Computed values

[rev-vdW-DF2] MgZrF6 (C2/m): V/N = 16.5 Å³/atom
[GGA-PBEsol] Hf2Zr2P (P-3m1): bulk modulus = 110 GPa
[r²SCAN] strontium metaniobate (C2/m, monoclinic) (remark: doubtful): hole conductivity effective mass (directional harmonic mean) = 1.379 m₀
[mBJ] Ba₂PtSe (R3̄m, rhombohedral): CBM effective mass = 0.42 m₀
[mBEEF] α-tin, ε_biax = -0.5% in the (110) plane: V/N = 35.0 Å³/atom [experiment: unstrained Sn (Fd-3m): volume = 34.19 Å³/atom (diffraction)]
[GGA-PBEsol] KAg₂SbSe₄ (I4̄2m, tetragonal): formation energy from the elements = -0.31 eV atom⁻¹
[r²SCAN] rhombohedral BTO, ε_biax = +0.8% in the (112̄0) plane: unit-cell edge length a = 5.710 angstrom, lattice parameter c = 7.050 angstrom, crystallographic density D_x = 5.869 g/cm³, average nearest-neighbour interatomic distance = 2.048 angstrom, shortest center-to-vertex distance in the Ti coordination polyhedron = 1.862 angstrom, longest Ti–X distance (X = first-shell neighbor) = 2.206 angstrom [experiment: unstrained BaTiO3 (P4mm): density = 6012 kg/m³; unstrained BaTiO3 (R3m): a = 5.654, c = 6.954 Å (diffraction)]
[r²SCAN] CaSF (C2/m), on the lattice of BaSF: lowest optical-branch frequency at the BZ center (negative for an imaginary mode) = -73.88 cm-1
[r²SCAN] KIBr₂ (R3̄m, rhombohedral): hole conductivity effective mass (directional harmonic mean) = 1.959 m₀
[OFR2] In₂PAs (P3m1, trigonal): V/N = 26.7 Å³/atom
[MS1] MoIrZn (P4mm, tetragonal): V/N = 14.2 Å³/atom
[LDA] InGa₂Al₂As₅ (Imm2, orthorhombic): hole conductivity effective mass (directional harmonic mean) = 0.136 m₀
[HSE06] GaAlSb₂ (I4̄2d, tetragonal): CBM effective mass = 0.15 m₀
[GGA-PBEsol] GaAlN₂ (P4/mmm, tetragonal), +1.5% [100] uniaxial strain: lowest optical-branch frequency at the BZ center (negative for an imaginary mode) = 214.0 cm-1, relative permittivity ε_r (electronic contribution, averaged over directions) = 6.574, average κ_L at 300 K = 20.93 W/m-K, κ_L perpendicular to c at 300 K = 21.70 W/m-K, κ_ph ∥ c at 300 K = 19.39 W/m-K, average lattice thermal conductivity of the isotopically pure crystal at 300 K = 21.04 W/m-K [experiment: Al0.5Ga0.5N (alloy, P63mc): electronic permittivity = 4.4 (film, in the basal plane, infrared ellipsometry)]
[PET-OMat-S (machine-learned potential)] PtCuZn (I4mm, tetragonal): lowest optical-branch frequency at the BZ center (negative for an imaginary mode) = 137.6 cm-1
[HSE06] HfPd₂Al (P6₃/mmc, hexagonal): density of states within about 0.2 eV of the Fermi energy = 0.421 states/eV per atom
[HISS] K₂CaMgAs₂ (P4̄m2, tetragonal): lowest optical-branch frequency at the BZ center (negative for an imaginary mode) = 74.14 cm-1
[r²SCAN] Mg₃Pt₆CoNi₂ (C2/m, monoclinic): average distance between Ni and its 12 nearest neighbours = 2.723 angstrom, average distance between Co and its 12 nearest neighbours = 2.734 angstrom
[GGA-PBEsol] MgCd₃O₄ (P4̄3m, cubic), +0.75% [110] uniaxial strain: calculated energy gap = 0.40 eV
[r²SCAN] LiIrBi₂O₆ (R3, rhombohedral), (112̄0) biaxial strain, ε_∥ = -3.6%, ε_⊥ = 0: lowest optical-branch frequency at the BZ center (negative for an imaginary mode) = 97.45 cm-1
[LDA] Na₂TlSbSe₄ (I4̄2m, tetragonal) (remark: doubtful): hole conductivity effective mass (directional harmonic mean) = 0.826 m₀
[r²SCAN] HfRhPtZn (I4̄m2, tetragonal): phonon-limited in-plane resistivity ρ_ab at 300 K = 32.45 μΩ cm, phonon-limited electrical resistivity ρ_c at 300 K = 3.612 μΩ cm, e-ph coupling constant = 0.208, mean free path of electrons at 300 K = 15.33 nm
[r²SCAN] MgLa₂GeO₆ (R3̄, rhombohedral), +1% [112̄0] uniaxial strain (remark: doubtful: the cells may differ in a second way, such as a distortion that only some of them made, so their differences needn't come from the stated change): calculated energy gap = 4.41 eV
[B1WC] LiHfRhPb (F4̄3m, cubic): calculated energy gap = 1.89 eV
[mBEEF] La2GaAl2Ge (P-6m2), +1% biaxial strain in the (0001) plane: density of states within about 0.2 eV of the Fermi energy = 0.412 states/eV per atom, avg. in-plane stress (+ = tension) = 1.616 GPa
[vdW-DF-C09] Sc₂AlN₃ (I4/mmm, tetragonal), +0.75% [001] uniaxial strain: strain energy = 0.676 meV per atom, axial stress under uniaxial loading (tensile positive) = 2.655 GPa
[GGA-PBEsol] Na₂CdZn₃AlGaTe₈ (P1, triclinic): calculated energy gap = 1.21 eV
[mBEEF] CsVOBr₄ (C2, monoclinic) (remark: doubtful): CBM effective mass = 4.47 m₀
[PET-OMat-S (machine-learned potential)] Fe₅Ga (C2/m, monoclinic): polycrystalline shear modulus in the Voigt-Reuss-Hill approximation = 76.67 GPa, E_VRH = 194.0 GPa, Poisson's ratio from the Hill-averaged bulk and shear moduli = 0.265, longitudinal acoustic velocity (polycrystalline average) = 5.419 km s⁻¹, S-wave velocity of the polycrystalline material = 3.063 km s⁻¹, Debye temperature Θ_D from the average sound velocity = 445.3 K
[r²SCAN] Rb₂LiBi (Cmcm, orthorhombic): calculated energy gap = 0.76 eV
[LDA] ScZrRuRh (P4mm, tetragonal) (remark: doubtful): density of states within about 0.2 eV of the Fermi energy = 0.379 states/eV per atom, mean Fermi velocity ⟨v_F⟩ = 3.167 10⁵ m/s
[GGA-PBEsol] scrutinyite (lead dioxide) (remark: without LO-TO splitting): highest phonon wavenumber at q = 0 (without LO–TO splitting) = 597 cm-1 [experiment: PbO2 (P42/mnm): highest zone-centre phonon = 653 cm⁻¹ (Raman)]